DFT results

C<sub>10</sub>H<sub>12</sub>O<sub>8</sub> in #2, at 2 GPa by HSE06+D3 → mean atomic volume 9 Å³/atom; vs measured: C10H12O8 (P-1) at ambient pressure: volume = 9.93 Å³/atom (295 K, diffraction)
orthorhombic Cs3 K1 Rb2 Te6 in Imm2 by PBEsol → mean atomic volume 49 Å³/atom
PbSnS<sub>2</sub> in #38 by rVV10 → mean atomic volume 26 Å³/atom
Cr<sub>2</sub>Co<sub>3</sub>Sn<sub>2</sub> in #160, -1% isotropic strain within the (0001) plane by CHGNet 0.3.0 (machine-learned potential) → mean atomic volume 15 Å³/atom